formula	space group	case	expt.	method	remark	result
Cu3AsO4	I-42m	-	-	r2SCAN	-	percent change of axes for 1 percent of volume (a) 0.34; percent change of axes for 1 percent of volume (c) 0.32
pyrite-type AuSb2	-	-	-	r2SCAN	-	root mean square Fermi speed 0.79 ×10⁶ m/s; coupling weighted logarithmic mean phonon energy 8.4 meV; coupling weighted root mean square phonon energy 11 meV; lambda times mean square phonon energy 46 meV²; phonon energy below which half of lambda lies 7.4 meV; highest phonon energy 20 meV
Ca4GeP4	P42/nmc	-	-	r2SCAN	-	highest polar longitudinal frequency 375 cm-1
Sr3Fe2O5	Immm	-	-	r2SCAN+U and HSE06	-	strongest infrared line 318 cm-1; strongest infrared line's intensity 1715 km/mol; total infrared intensity 6296 km/mol; highest polar longitudinal frequency 651 cm-1
Zn3InAlSe6	R3	-	-	r2SCAN+rVV10	without LO-TO splitting	top optical phonon 363 cm-1
LaAlO3	Imma	-	LaAlO3 (R-3c): bulk modulus = 195.8 GPa (average of Carpenter et al.'s measured elastic constants)	r2SCAN	-	highest mode slope 5.9 cm-1/GPa; highest mode Gruneisen parameter 1.54; least Gruneisen parameter of modes from 50 cm-1 -2.1; bulk modulus 201 GPa
Al2GeO4(OH)2	C2/c	-	-	r2SCAN	without LO-TO splitting	top optical phonon 3707 cm-1
tetragonal PbO	-	evaluated at temperature T = 600 K	-	r2SCAN+rVV10	-	lattice thermal conductivity (a) 4.6 W/(m K); lattice thermal conductivity (b) 4.6 W/(m K); lattice thermal conductivity (c) 0.95 W/(m K)
NaHg2O2I	P6222	-	-	r2SCAN	-	strongest infrared line 593 cm-1; strongest infrared line's intensity 1036 km/mol; total infrared intensity 1840 km/mol; highest polar longitudinal frequency 629 cm-1
Re4Si7	Cm	-	-	r2SCAN + spin-orbit coupling	The undoped crystal's own electrons and holes change the coefficient by 10 μV/K or more up to 10¹⁹ per cm³ at 300 K, up to 10²⁰ at 600 K and up to 10²⁰ at 900 K, and the second set's often at heavier doping and lower temperature too. Those values, of which some even have their sign reversed, hang on the overlap, and on giving electrons and holes the same relaxation time. HSE06 gives these bands a gap of 0.25 eV	undoped Seebeck coefficient (300 K) 25 μV/K; undoped Seebeck coefficient (600 K) 3 μV/K; undoped Seebeck coefficient (900 K) -12 μV/K
CsPb(CO3)F	P-6m2	n-type carriers	-	r2SCAN + spin-orbit coupling	-	highest power factor over relaxation time (with a coefficient of at least 100 microvolt per K, 600 K) 21 ×10¹⁰ W/(m K² s)
MgBr2	P-3m1	-	-	r2SCAN+rVV10	-	volume 26.5 Å³/atom